| Formula | Symmetry | Case | Method | Theoretical band gap [eV] | experiment |
|---|---|---|---|---|---|
| LaScO3 | P3m1 | - | HSE06 | 5.08 | LaScO3 (Pnma): band gap = 6.0 eV (onset of optical conductivity) |
| Rh2O3(II)-type In2O3 | - | strained +4.5% in shear between [010] and [100] | HSE06@PBE | 2.14 | unstrained In2O3 (Ia-3): band gap = 2.8 eV (indirect) |